DFT results

crystal; space group; case; theory; remark; result; experiment
RbCsHOCl; #8; neutral vacant chlorine site, 30-atom cell; r2SCAN; -; "average outward relaxation of the first-neighbor shell around the defect 0.023 Å; largest atomic shift in the host crystal 0.089 Å"; -
Al2ZnAu8; #2; (001) surface, 13.2 Å film; r2SCAN; -; work function 4.9 eV; -
PtPdFe2Hf4Sb4; #82; -; r2SCAN; -; volume 20 Å³/atom; -
CaMgTeSO8; P3m1; -; MACE-MPA-0+D3(BJ) (machine-learned potential); -; Γ-point frequency of the computational cell's topmost phonon branch 1109 1/cm; -
Ni7HfAs2; #139; (100) surface, 5.6 Å film; HSE06; -; theoretical bandgap energy 0.0 eV; -
Nb5W2Mo5; C2/m; -; r2SCAN; -; electronic DOS in a window of about ±0.4 eV centered on the Fermi energy 0.585 states/eV per atom; -
Nb2ZrC2; -; thin (100)-oriented layer, about 10 Å thick (on the ordered crystal's own axes), with Ge for the outermost C; r2SCAN; -; work function 4.6 eV; -
Sn4AsTe2S; #10; neutral vacant tin site (next to 1 As, 2 S and 3 Te), 32-atom cell; PBEsol; -; electronic DOS in a window of about ±0.4 eV centered on the Fermi energy 0.439 states/eV per atom; -
Co3Ni; Pmmn; (100) surface, 4.0 Å film; LDA; -; "electronic DOS in a window of about ±0.2 eV centered on the Fermi energy 0.965 states/eV per atom; degree of spin polarisation around EF -66.91 %; largest on-site spin moment 1.801 μB"; -
Co4YNaO8; #216; neutral vacant cobalt site, 28-atom cell; PBEsol; doubtful: a reported test of magnetic order or of stability may not show what is said of it; largest atomic shift in the host crystal 1.165 Å; -
AuBa2P; #166; (11-20) surface, 13.9 Å film; PBEsol; -; IP 3.3 eV; -
Cu2ScMg; #225; -; HSE06; -; "electronic DOS in a window of about ±0.2 eV centered on the Fermi energy 0.541 states/eV per atom; ⟨vF⟩ 6.144 10⁵ m/s"; -
lutetium scandate; #194; -; TM; -; reciprocal of the direction-averaged inverse hole effective mass 0.902 mₑ; -
ZrTa2C; Cmmm; -; PBEsol+SOC; -; "electronic DOS in a window of about ±0.2 eV centered on the Fermi energy 0.551 states/eV per atom; ⟨vF⟩ 3.456 10⁵ m/s"; -
stannite-type silver zinc tin sulfide; -; -; PBEsol; -; B0 66 GPa; -
Zn3MgTe4; #156; (11-20) surface, 8.7 Å film; GAM; -; theoretical Eg^dir 2.148 eV; bulk Zn3MgTe4 (alloy, F-43m): band gap = 2.4 eV (UV-vis-NIR transmittance)
TiZn; P4/mmm; -; PET-MAD-S 1.6 (machine-learned potential); -; volume 15 Å³/atom; -
In3Al3Pt4; #8; -; LDA; doubtful: it includes the strain energy of another functional's geometry; formation energy -0.7 eV/atom; -
Pb8Se3Te4S; #6; -; LDA; doubtful: it includes the strain energy of another functional's geometry; formation energy -0.4 eV/atom; -
magnesium boron nitride; #194; tellurium on the magnesium site (4-fold site), 1 in 18; r2SCAN; -; "lattice constant a 3.594 Å; unit-cell parameter c 15.99 Å; relative change in mean atomic volume 3.151 %"; -
Ba2CN2Br2; #12; (010) surface, 6.9 Å film; HSE06; -; theoretical Eg^dir 3.858 eV; -
VMo3S3Se5; #156; tellurium on the selenium site (site 4 of 5), 1 in 15; r2SCAN; -; "electronic DOS in a window of about ±0.4 eV centered on the Fermi energy 0.207 states/eV per atom; degree of spin polarisation around EF -11.49 %; total magnetic moment per cell 3.063 μB; largest on-site spin moment 1.056 μB"; -
PtRaBr5Cl; #8; -; mBEEF; -; formation energy -1.2 eV/atom; -
SnAu3Sb2; #139; -; PBEsol; -; electronic DOS in a window of about ±0.4 eV centered on the Fermi energy 0.434 states/eV per atom; -